According to r2SCAN, Ga4CrV7N4 (P-3m1, No. 164) has a ΔE_f of -0.81 eV per atom.

At the r2SCAN level, HPC-Bi2O3 shows a ΔE_f of -1.23 eV per atom. In experiments on Bi2O3 (P21/c), the formation enthalpy is -578 kJ/mol (298 K).

At the r2SCAN level, Ta5C3 (C2/m) shows a ΔE_f of -0.71 eV per atom.

At the r2SCAN+rVV10 level, SnCu4O4 (P1, No. 1) shows a ΔE_f of -0.91 eV per atom.

According to r2SCAN, AlGaZnO4 (P3m1, No. 156) has a ΔE_f of -2.26 eV per atom.

At the r2SCAN level, MnCoNaRbSe3 (C2/m, No. 12) shows a ΔE_f of -0.94 eV per atom.

At the r2SCAN+U level, inverse spinel Al2NiO4 (Imma, No. 74) shows a ΔE_f of -2.73 eV per atom. Experimentally, Al2NiO4 (Fd-3m) has a formation enthalpy of -1921 kJ/mol (298 K, Kubaschewski's thermochemical tables).

At the r2SCAN+U level, VCu2O3 (C2/m, No. 12) shows a ΔE_f of -1.46 eV per atom.

At the r2SCAN+U level, VAsO4 (Pnma, No. 62) shows a ΔE_f of -1.92 eV per atom.

At the r2SCAN level, MoScO2 (P-1, No. 2) shows a ΔE_f of -2.68 eV per atom.

At the r2SCAN level, RuMn3Sc2 (P63/mmc, No. 194) shows a ΔE_f of -0.27 eV per atom.

At the r2SCAN level, ZnAu6Mn (P4/mmm, No. 123) shows a ΔE_f of -0.17 eV per atom.

At the PBEsol level, Pd2CoSc (P4/mmm, No. 123) shows a ΔE_f of -0.54 eV per atom.

According to r2SCAN+U, Li2Ni3O5 (C2/m) has a ΔE_f of -1.44 eV per atom.

According to r2SCAN, AlScY2O6 (P21/c, No. 14) has a ΔE_f of -3.73 eV per atom.

At the r2SCAN+rVV10 level, SnMgO (Pmmm, No. 47) shows a ΔE_f of -1.96 eV per atom.